First-principles data

Within PET-MAD-S 1.6 (machine-learned potential), Zr4WSi5 [R-3m] is found to have a minimum optical phonon frequency ω_min at the Γ point (imaginary modes negative) of 79.80 1/cm.

Within PET-OMAD-S (machine-learned potential), PbSiCSn [No. 8] (at 0.5 GPa) is found to have a mean atomic volume of 20.4 Å^3/atom.

Within HSE06@PBE, SnSrHf2O6 [No. 123] is found to have a computed energy band gap of 3.76 eV.

Within GLLB-SC, InGaS3 [C2/m] (-1% biaxial strain in the (100) plane) is found to have a computed energy band gap of 1.91 eV. Experiment gives unstrained InGaS3 (P61) a band gap of 2.73 eV (imaging spectroscopic ellipsometry).

Within PBEsol, SeO2 [P41212] is found to have a mean atomic volume of 14.0 Å^3/atom. Measurements on SeO2 (P42/mbc) find a volume of 14.65 Å³/atom (173 K, diffraction).

CoNiAl2 [No. 123] was studied in LDA, where its minimum optical phonon frequency ω_min at the Γ point (imaginary modes negative) equals 192.1 1/cm.

Within PBE, CaFeCO2 [P4/mmm] is found to have a ρ of 4.087 g cm⁻³, a mean nearest-neighbour distance of 2.053 Å, an a-axis lattice constant of 3.967 Å, a lattice parameter c of 3.613 Å and a ⟨d⟩ from the Ca site to its 12 NNs of 2.724 Å.

Within r2SCAN, SnGeSi2O8 [No. 44] (+0.5% uniaxial strain along [010]) is found to have a mean atomic volume of 9.3 Å^3/atom.

Within PBEsol, Ba2TiSnO6 [No. 123] (-0.75% biaxial strain in the (110) plane) is found to have an a-axis lattice constant of 4.062 Å, a lattice parameter c of 8.037 Å, a ρ of 6.729 g cm⁻³, a mean nearest-neighbour distance of 2.159 Å, a d_min(Ti–first shell) of 1.934 Å and a maximum first-shell Ti–neighbour separation r_max of 2.031 Å.

Within PBE, CoBC [No. 187] is found to have a formation energy of 0.29 eV/atom.

LuOBiS2 [No. 129] was studied in PBE+D3(BJ)-ATM, where its formation energy equals -1.77 eV/atom.

orthorhombic tridymite (silica) [No. 20] (-3% uniaxial strain along [010]) was studied in PBE, where its maximum first-shell Si–neighbour separation r_max equals 1.626 Å and its average transverse strain equals 1.288 %.

PdNiSn2 [No. 11] was studied in PBEsol, where its average Sn-site bond length (first coordination sphere) equals 2.725 Å.

AgYS2 [No. 166] was studied in LDA, where its mean atomic volume equals 19.7 Å^3/atom.

cubic perovskite barium ruthenate (+2% uniaxial strain along [111]) was studied in HSE06 (remark: doubtful), where its maximum local spin moment equals 1.106 μ_B.

W3Mo5 [No. 5] (+2.4% biaxial strain in the (001) plane) was studied in PBEsol (remark: doubtful), where its E(ε) − E(0) equals 25.04 meV per atom.